{"compound": "YCo5", "space_group": "#191", "system": "biaxially strained by -1% in the (0001) plane", "method": "DFT-LDA", "mean density of states in a window of roughly ±0.2 eV centred on EF [states/eV per atom]": 1.739, "near-EF spin polarization [%]": -62.51, "largest local spin magnetic moment μ_spin [μ_B]": 1.393, "measured": "unstrained YCo5 (P6/mmm): ordered moment 1.72 μB (for Co, polarized neutron diffraction)"}
{"compound": "Pb3Ge2S5", "space_group": "#166", "method": "PET-OMat-S (machine-learned potential)", "remark": "without LO-TO splitting", "highest Γ-point phonon frequency [cm^-1]": 253}